First-principles data

Task: estimate the DFT-r2SCAN result for tetragonal HfTa3W2 (P4/mmm, tetragonal).
Answer: density of states N(E) averaged over approximately EF ± 0.2 eV 0.979 states/eV per atom

In experiments on SSe5Sn3 (alloy, P-3m1), the optical gap is 1.41 eV (300 K, piezoreflectance).
Q: What does HSE06+D3(BJ) give for trigonal SSe5Sn3 (P3m1, trigonal)?
A: The calculated minimum vertical band gap is 1.615 eV.

Q: What does DFT-r2SCAN give for orthorhombic Ag3Cu3La4Pt2 (Fmm2, orthorhombic)?
A: The theoretical density is 8.853 g/cm3, the mean nearest-neighbour distance is 2.711 Å, the a-axis length is 7.737 Å, the lattice parameter b is 8.772 Å, the c is 16.14 Å and the mean bond length at the Cu site for 3-fold coordination is 2.530 Å.

Task: estimate the SCAN+rVV10 result for rhombohedral ordered Sn0.5Ge0.125Si0.375 (R3m, rhombohedral) (under +2.25% shear between [1-100] and [0001]) (remark: doubtful).
Answer: density of states N(E) averaged over approximately EF ± 0.2 eV 0.190 states/eV per atom

Task: estimate the PET-MAD-S 1.6 (machine-learned potential) result for rhombohedral Al2B5N6P (R3m, rhombohedral).
Answer: single-crystal elastic constant C44 157.4 GPa, νH 0.238, hardness (Vickers, empirical estimate) 25.72 GPa, vL (polycrystal) 12.21 km s⁻¹, isotropic aggregate VS 7.158 km s⁻¹ and elastic-constant Debye temperature TD 1184 K

Q: What does MS0 give for rhombohedral BeCd2Te4Zn (R3m, rhombohedral) ((0001) in-plane biaxial strain of +2%)?
A: The mean atomic volume is 31 Å^3/atom.

Q: What does DFT-r2SCAN give for BaAgF6 (R-3m)?
A: The formation energy per atom is -2.2 eV/atom.

In the lab, Cs2HfBr6 (Fm-3m) shows a formation enthalpy of -1793 kJ/mol (298 K).
Q: What does DFT-PBEsol give for rhombohedral cesium hexabromohafnate (R-3m, rhombohedral)?
A: The formation energy per atom is -1.8 eV/atom.

Task: estimate the GW (G0W0@HSE06) result for orthorhombic B4NP3 (Imm2, orthorhombic) ((010) in-plane biaxial strain of +1%).
Answer: calculated band gap 1.2 eV

Task: estimate the DFT-HSE06 result for orthorhombic ClF3PdRb2 (Amm2, orthorhombic).
Answer: mean atomic volume 24 Å^3/atom

Task: estimate the r2SCAN+rVV10 result for tetragonal Co2CuW (I4/mmm, tetragonal).
Answer: mean atomic volume 12 Å^3/atom

Task: estimate the PET-OMat-S (machine-learned potential) result for monoclinic BaI4Li2 (C2/m, monoclinic).
Answer: GH 3.25 GPa, VRH Young's modulus 8.42 GPa, νH 0.297, vL (polycrystal) 1.778 km s⁻¹, isotropic aggregate VS 0.955 km s⁻¹ and elastic-constant Debye temperature TD 90.00 K

Q: What does DFT-r2SCAN give for orthorhombic Fe2Ge3Mn (Cmmm, orthorhombic)?
A: The formation energy per atom is 0.0 eV/atom.

Q: What does vdW-DF3-opt2 give for ZrAl2 (P6/mmm)?
A: The lowest zone-centre optic mode frequency (negative when imaginary) is 140.2 cm⁻¹.

Task: estimate the MACE-MPA-0 (machine-learned potential) result for tetragonal IrNiP2Y (I-4m2, tetragonal).
Answer: lowest zone-centre optic mode frequency (negative when imaginary) 66.53 cm⁻¹

Q: What does r2SCAN+SOC give for tetragonal Al2Co2NiPt (P4mm, tetragonal)?
A: The total magnetic moment per atom is 0.3 μB/atom.

Q: What does PET-MAD-S 1.6+D3(BJ) (machine-learned potential) give for Cs3AuI2 (I4/mmm)?
A: The GH is 5.09 GPa, the VRH Young's modulus is 13.07 GPa, the single-crystal elastic constant C11 is 17.04 GPa, the single-crystal elastic constant C12 is 11.74 GPa, the single-crystal elastic constant C13 is 1.17 GPa and the single-crystal elastic constant C33 is 28.24 GPa.

Q: What does DFT-HSE06 give for Cs3WO3F3 (R3)?
A: The calculated band gap is 6.2 eV.

Task: estimate the DFT-PBEsol result for rhombohedral BaLi4Sb2 (R-3m, rhombohedral) (remark: doubtful).
Answer: ⟨ε∞⟩ 10.09 and polarization-averaged long-wavelength refractive index 3.176

Q: What does DFT-HSE06 give for Pd8Te (I4/mmm) (+1% uniaxial strain along [001])?
A: The density of states N(E) averaged over approximately EF ± 0.2 eV is 0.573 states/eV per atom, the E_strain is 0.393 meV atom⁻¹ and the applied uniaxial stress (σ > 0 for tension) is 0.867 GPa.

Q: What does DFT (LDA) give for tetragonal Br2CdCl2Cs2 (I4/mmm, tetragonal)?
A: The lowest zone-centre optic mode frequency (negative when imaginary) is 40.39 cm⁻¹, the ⟨ε∞⟩ is 3.376, the polarization-averaged long-wavelength refractive index is 1.837 and the refractive index difference ne − no is 0.004.

Task: estimate the DFT-r2SCAN result for LuBiO3 (R-3) (at 8 GPa).
Answer: relative volume change -7.361 %

Task: estimate the vdW-DF3-opt2 result for trigonal N3ScZr2 (P-3m1, trigonal).
Answer: mean atomic volume 12 Å^3/atom

Q: What does mBEEF give for Ca2NiP (Amm2)?
A: The mean atomic volume is 22 Å^3/atom.

Q: What does r2SCAN+D3(BJ) give for monoclinic ordered Mg0.5Zn0.5GeO3 (C2/c, monoclinic) (remark: doubtful: it includes the strain energy of another functional's geometry)?
A: The mixing enthalpy with respect to C2/c MgGeO3 and C2/c ZnGeO3 is -2.398 meV atom⁻¹.

Q: What does DFT (LDA) give for Ge5SSe3Te (R3m)?
A: The reciprocal of the direction-averaged inverse hole effective mass is 0.188 m₀.

Q: What does PET-MAD-S 1.6 (machine-learned potential) give for tetragonal Al2LaSi2 (I4/mmm, tetragonal)?
A: The bulk elastic modulus is 86 GPa.

Q: What does PET-OMat-S (machine-learned potential) give for cubic CaCr4MnSe8 (F-43m, cubic) (remark: without LO-TO splitting)?
A: The highest phonon wavenumber at q = 0 (without LO–TO splitting) is 269 cm⁻¹.

Q: What does DD-RSH-CAM give for monoclinic BaCd2K2O4 (C2/m, monoclinic)?
A: The calculated band gap is 4.2 eV.

Task: estimate the DFT-r2SCAN result for hexagonal Ag2Au3In (P-6m2, hexagonal) (under +1.5% shear between [11-20] and [0001]).
Answer: calculated band gap 0.0 eV

Q: What does r2SCAN+SOC give for Mg2Cd2HgSe5 (Imm2)?
A: The reciprocal of the direction-averaged inverse hole effective mass is 0.330 m₀.

Task: estimate the DFT-r2SCAN result for tetragonal InRu3Si2 (P4/mmm, tetragonal).
Answer: density of states N(E) averaged over approximately EF ± 0.2 eV 0.439 states/eV per atom, Drude plasma energy ħω_p averaged over directions 5.664 eV, intraband plasma energy for polarisation parallel to the basal plane 6.066 eV, intraband plasma frequency ωp (E ∥ c) 4.761 eV, ρ × λ (directional average) 12.14 10⁻¹⁶ Ω m² and bulk resistivity × MFP, basal plane 10.60 10⁻¹⁶ Ω m²